According to HSE06@PBE, RbInBr4 [P21/c, No. 14] has a calculated smallest direct gap of 3.055 eV.
According to GW (G0W0 from LDA), Li2O [Fm-3m] (at 12 GPa) has a calculated smallest direct gap of 9.291 eV.
At the WC level, a two-dimensional (2D) nanosheet of ordered HfTe0.5Se0.5S (in-plane ε_xx = ε_yy = +1.5%) shows a calculated smallest direct gap of 0.871 eV.
At the HSE06@PBE level, YGaAl2O6 [R32, No. 155] ((0001)-plane biaxial strain: +3%) shows a calculated smallest direct gap of 3.754 eV.
According to PBEsol, ordered Zr0.5Ti0.5O2 [P2/c, No. 13] has a calculated smallest direct gap of 2.845 eV. Measurements on Zr0.5Ti0.5O2 (alloy, Pbcn) find a band gap of 3.65 eV (diffuse reflectance at room temperature).
At the PBE+D3(BJ) level, zinc-blende InP [F-43m] (+2.4% uniaxial strain along [001]) shows a calculated smallest direct gap of 0.528 eV. When unstrained InP (zinc blende, F-43m) is measured, the band gap is 1.34 eV (300 K).
At the PBE level, Mg6WSeO12 [R-3, No. 148] shows a calculated smallest direct gap of 3.036 eV.
At the GW (G0W0 from PBE) level, InGa2P2As [Imm2, No. 44] shows a calculated smallest direct gap of 1.486 eV.